Calculated properties

We ran LAK on CdLa2PbO6 in R3 (remark: doubtful) and found that its m_h* (harmonic average over directions) is 2.026 m₀.
We ran PET-MAD-S 1.6 (machine-learned potential) on VCuAl in P4/nmm and found that its mean atomic volume is 13.2 Å^3/atom.
When Sc3In2GaN6 in P3m1 (+3.38% shear strain between [1-100] and [0001]) is calculated with DFT (PBEsol) (remark: without LO-TO splitting), the ω_max(Γ) is 663 1/cm.
When Ni3PtN in Pm-3m is calculated with DFT (PBEsol), the mean atomic volume is 10.5 Å^3/atom.
We ran HSE12 on ZnGa4P4S in R3m ((11-20)-plane biaxial strain: +1.5%, cell clamped out of plane) and found that its calculated min. direct gap is 2.598 eV.
We ran r2SCAN+SOC on Ba2La2Ag2SeS5 in Cm (remark: doubtful: it includes the strain energy of another functional's geometry) and found that its heat of formation is -1.90 eV atom⁻¹.
When Cu2Te2S in C2/m (ε_biax = +1.5% in the (001) plane) is calculated with SOGGA, the calculated band-gap energy is 0.00 eV.
We ran HSE06 hybrid DFT on Ca3SeC3 in P-6m2 (-1% biaxial strain in the (0001) plane) and found that its strain perpendicular to the (0001) plane is 0.285 %.
When IrB2 in Pmmn is calculated with r2SCAN meta-GGA, the heat of formation is -0.12 eV atom⁻¹.
We ran WC on Ta5Cu in C2/m and found that its density of states within about 0.2 eV of the Fermi energy is 0.829 states/eV per atom.
We ran HSE06 hybrid DFT on RbLuS2 in P63/mmc (remark: without LO-TO splitting) and found that its ω_max(Γ) is 291 1/cm.
We ran optPBE-vdW on Li3PSe4 (lithium tetraselenophosphate) in I-42m and found that its heat of formation is -0.80 eV atom⁻¹.
We ran DFT-LDA on Mn3ZnN antiperovskite and found that its density of states within about 0.2 eV of the Fermi energy is 0.965 states/eV per atom, its spin polarisation of the electronic states near the Fermi level is -3.02 % and its maximum local spin moment is 1.036 Bohr magnetons. In experiments on it, the ordered moment is 0.617 μB (cubic, for Mn, 4.2 K, Mn I site).
When antiperovskite Mg3NSb is calculated with TM, the calculated min. direct gap is 0.907 eV. In experiments on Mg3NSb (Pm-3m), the smallest direct gap is 1.3 eV (film, 295 K, optical absorption onset).
We ran r2SCAN+rVV10 on SnMo3Se2Te6 in P3m1 and found that its lowest zone-centre optic mode frequency (negative when imaginary) is 10.32 1/cm.
We ran MACE-MPA-0 (machine-learned potential) on Mg2Ir2Al in Immm and found that its mean atomic volume is 17.1 Å^3/atom.